## Mg3FeF8 [Cmmm]
PBEsol+U results
net magnetic moment μ: 0.33 μB/atom

## ordered ReSe0.5Te1.5 [P3m1]
LAK results
net magnetic moment μ: 0.33 μB/atom

## FePd [Pm-3m]
DFT (PBE) results
remark: not the ground state
net magnetic moment μ: 1.69 μB/atom
lab value: FePd (alloy, Fm-3m): saturation moment per atom 1.685 μB (magnetic induction)

## FeTaO2Se2 [Cmmm]
DFT (PBEsol) results
remark: not the ground state
net magnetic moment μ: 0.00 μB/atom

## MnP2GeTe6, sheet
DFT (LDA) results
net magnetic moment μ: 0.00 μB/atom

## MnHgSSe [P3m1]
DFT (PBEsol) results
net magnetic moment μ: 1.24 μB/atom

## CdMn2Te3 [P-3m1]
DFT (PBE) results
net magnetic moment μ: 0.00 μB/atom

## Zr3Mn2Ga6 [Pmmn]
DFT (PBE) results
net magnetic moment μ: 0.35 μB/atom

## MnS [Cmc2_1], -2.25% [100] uniaxial strain, lateral dimensions fixed
DFT (PBE) results
net magnetic moment μ: 0.00 μB/atom

## CoNi2Pt [P2/m], on the lattice of CoNi2Cu
optB88-vdW results
net magnetic moment μ: 0.74 μB/atom

## HfVN2 [P4/mmm], constrained to the HfNbN2 lattice
DFT (PBE) results
net magnetic moment μ: 0.41 μB/atom

## Li2VNbSe6 [P4/m], constrained to the Li2TaNbSe6 lattice
DFT (PBE) results
net magnetic moment μ: 0.02 μB/atom